According to optB88-vdW, GaNaSeTe (#186) has a N(E) within ~0.2 eV of E_F of 0.946 states/eV per atom.

According to PET-MAD-S 1.6 (machine-learned potential), ordered W0.25Mo0.75 (#51) has a heat of formation of 0.00 eV atom⁻¹.

At the HSE06@PBE level, ordered MoSe1.5Te0.5 (#156) shows a calculated minimum direct band gap of 1.691 eV. In the lab, MoSe1.5Te0.5 (alloy, P63/mmc) shows an optical gap of 1.42 eV (1 layer, photoluminescence peak).

According to DFT-r2SCAN, CrVO3F (Cmcm) has a net magnetic moment μ of 0.67 μ_B/atom.

According to DFT-r2SCAN, NbHf3O8 (#25) (remark: doubtful: it includes the strain energy of another functional's geometry) has a heat of formation of -3.43 eV atom⁻¹.

According to optB88-vdW, half-Heusler hafnium nickel tin (-4.5% uniaxial strain along [111], other dimensions held) (remark: without LO-TO splitting) has a highest phonon wavenumber at q = 0 (without LO–TO splitting) of 237 cm^-1.

According to PET-MAD-S 1.6+D3(BJ) (machine-learned potential), wurtzite mercury telluride (#186) (+1.5% biaxial strain in the (11-20) plane) (remark: without LO-TO splitting) has a highest phonon wavenumber at q = 0 (without LO–TO splitting) of 139 cm^-1. Measurements on HgTe (zinc blende, F-43m) find a highest zone-centre phonon of 116 cm⁻¹ (film, 1.5 K, resonant Raman scattering).

According to vdW-DF-cx, CdAu4Na2S4 (#72) has a heat of formation of -0.50 eV atom⁻¹.

According to DFT-PBE, BaPd2SbBi (#25) (-2.4% biaxial strain in the (001) plane) has a N(E) within ~0.2 eV of E_F of 0.558 states/eV per atom, an E_strain of 7.380 meV per atom and an avg. in-plane stress (+ = tension) of -1.988 GPa.

According to GW (G₀W₀@PBE), ordered In0.5Al0.5Sb (#156) (+1.5% uniaxial strain along [11-20]) has a calculated electronic band gap of 0.82 eV.

At the WC level, CoAg2Al2 (R-3m) (spins ferromagnetic) shows a net magnetic moment μ of 0.10 μ_B/atom.

According to rev-vdW-DF2, Ge2BiSbTe5 (#160) (+1.6% biaxial strain in the (0001) plane) has a perpendicular strain ε_⊥ along the (0001) normal of -1.420 %.

At the DFT-PBE level, Rb4Si2GeCS2 (#8) (+2.4% uniaxial strain along [100]) shows an average volume per atom of 29.5 A^3/atom.

According to DFT-PBE, AlFeBi2O6 (#123) (at 8 GPa) (remark: doubtful) has a maximum spin magnetic moment on a single atom of 2.026 μB.

According to DFT-r2SCAN, hexagonal titanium diboride has an average volume per atom of 8.5 A^3/atom. Experimentally, TiB2 (P6/mmm) has a volume of 8.55 Å³/atom (diffraction).

According to revPBE, BiCd2AsTe6 (#157) has a N(E) within ~0.2 eV of E_F of 0.588 states/eV per atom.

According to DFT-PBE, FeMnCs2S4 (#44) (-3% biaxial strain in the (001) plane, other dimensions held) (remark: not the ground state; doubtful) has a N(E) within ~0.2 eV of E_F of 0.315 states/eV per atom and a spin polarization near the Fermi level of 8.61 %.

According to DFT-PBEsol, Hg2SSe (Cm) (+2.4% biaxial strain in the (010) plane) has an a of 16.08 Å, a lattice parameter b of 4.138 Å, a c lattice constant of 7.542 Å, a mass density of 7.670 g/cm³, an average nearest-neighbour interatomic distance of 2.597 Å and a smallest first-neighbour distance of sulfur of 2.570 Å.

According to DFT-PBEsol, ZrCoN2 (R-3m) (remark: not the ground state) has a heat of formation of -0.84 eV atom⁻¹.

At the HSE06@PBE level, ordered W0.5Mo0.5O3 (#4) shows a calculated electronic band gap of 3.03 eV.

According to vdW-DF-cx, a sheet of ordered MoS0.5Se1.5 (+3% uniaxial strain along a shortest lattice vector, other dimensions held) (remark: doubtful) has an ionization potential of 5.48 eV.

According to PET-MAD-S 1.6 (machine-learned potential), In3TlPAs3 (#38) has a lowest zone-centre optic mode frequency (negative when imaginary) of 30.25 cm^-1.

According to DFT-PBEsol, Ni4CoFe5 (#12) (+6.75% shear strain between [010] and [001]) has a N(E) within ~0.2 eV of E_F of 0.829 states/eV per atom, a spin polarization near the Fermi level of -52.85 % and a maximum spin magnetic moment on a single atom of 2.646 μB.

According to DFT-PBEsol, Ir2PtCuAl8 (C222) (-1.2% uniaxial strain along [001]) has a distance from Pt to its farthest first-shell neighbor of 2.625 Å and a mean transverse strain ε_trans of 0.402 %.

According to DFT-PBEsol, TaPb2ScO6 (#38) (remark: doubtful: it includes the strain energy of another functional's geometry) has a heat of formation of -2.39 eV atom⁻¹.

At the DFT-PBEsol level, spinel tricobalt tetrasulfide (-1.5% uniaxial strain along [001]) shows a N(E) within ~0.4 eV of E_F of 0.591 states/eV per atom, an E_strain of 1.236 meV per atom and a uniaxial stress (tension positive) of -2.069 GPa.

According to PET-OMat-S+D3(BJ) (machine-learned potential), Cu2BaPCl (#107) has a lowest zone-centre optic mode frequency (negative when imaginary) of 50.21 cm^-1.

According to DFT-PBEsol, TiMoCN (P3m1) (+1% uniaxial strain along [0001]) has an average volume per atom of 10.1 A^3/atom.

According to rev-vdW-DF2, copper gallium oxide (#36) (+0.75% biaxial strain in the (001) plane) has an average volume per atom of 12.1 A^3/atom. Measurements on unstrained CuGaO2 (R-3m) find a volume of 11.32 Å³/atom (diffraction).

At the DFT-PBEsol level, hafnium silicate (#216) (remark: doubtful: it includes the strain energy of another functional's geometry) shows a heat of formation of -2.98 eV atom⁻¹. Experiment gives HfSiO4 (hafnon (zircon structure), I41/amd) a formation enthalpy of -3.5422 eV/atom (298 K, drop solution calorimetry).

At the PET-OMat-S (machine-learned potential) level, NiCo2Fe (#123) (+2% uniaxial strain along [100]) shows an average volume per atom of 11.1 A^3/atom.

At the DFT-PBE level, niobium phosphide (#225) shows an average volume per atom of 16.3 A^3/atom.